Computed values

- MgTaCu2 (space group P4/mmm), on the lattice of MgTaRu2: HSE06 calculated band gap 0.00 eV
- Cu1 Mo1 Rh2 (space group Pmmm): LDA density of states N(E) averaged over approximately E$_{F}$ ± 0.2 eV 0.635 states/eV per atom, average electron speed at the Fermi level 5.122 10⁵ m/s
- P3 Y2 Zr1 (space group I4/mmm), -1% biaxial strain in the (001) plane: HSE06 lowest zone-centre optic mode frequency (negative when imaginary) 106.6 cm⁻¹
- O4 Se1 Te1 (space group C222$_{1}$): SevenNet-l3i5+D3(BJ) (machine-learned potential) (remark: doubtful: the cell and its end members may not have kept one structure) excess enthalpy over a mechanical mixture of P41212 TeO$_{2}$ and P41212 SeO$_{2}$ 19.09 meV/atom
- Nb3 W5 (space group Cmmm): r2SCAN electron-phonon coupling strength λ 0.209, average distance an electron travels between collisions at 300 K 21.49 nm
- Al1 Cu1 Sc4 Te8 (space group P$\bar{4}$2m): r2SCAN+rVV10+SOC volume 34.4 Å3/atom
- ordered Pd$_{5}$Zn$_{0.5}$Cd$_{0.5}$ (space group C2/m): r2SCAN density of states N(E) averaged over approximately E$_{F}$ ± 0.4 eV 1.094 states/eV per atom
- infinite-layer SrCuO2 (space group P4/mmm), +0.8% biaxial strain in the (001) plane: r2SCAN (remark: without LO-TO splitting) highest-frequency Γ mode without LO–TO splitting 487 cm⁻¹; vs experimental value: unstrained SrCuO2 (Cmcm): highest zone-centre phonon = 580 cm⁻¹ (single crystal, polarized far-infrared reflectivity fit)
- As1 Mn3 Rh1 (space group P$\bar{4}$m2): LDA (remark: doubtful: it relaxed to a cell whose proportions differ from the given one's by over 8%) net spin moment 0.00 μ_B/atom
- ScNbO4 (space group I41/amd), on the lattice of ScVO4: HSE06 calculated band gap 5.29 eV; vs experimental value: ScNbO4 (P2/c): optical gap = 4.8 eV (from a fit with excitons, not a Tauc plot, at room temperature, by diffuse reflectance, on a powder)
- As2 W1 (space group P6$_{3}$/mmc): PBEsol c$_{44}$ 57.85 GPa, Poisson's ratio (Voigt–Reuss–Hill average) 0.309, aggregate compressional wave velocity V$_{P}$ 4.370 km s⁻¹, isotropic aggregate V$_{S}$ 2.298 km s⁻¹, Θ$_{D}$ (elastic) 287.5 K
- ordered Hf$_{0.5}$Zr$_{0.5}$O$_{2}$ (space group P$\bar{4}$m2), at 2.5 GPa: PBEsol static dielectric constant 45.6; vs experimental value: Hf0.5Zr0.5O2 (alloy, Pca21): static permittivity = 36 (10 nm film, 1 kHz, zero bias, oxygen-rich (10 s ozone dose), ferroelectric, small-signal capacitance)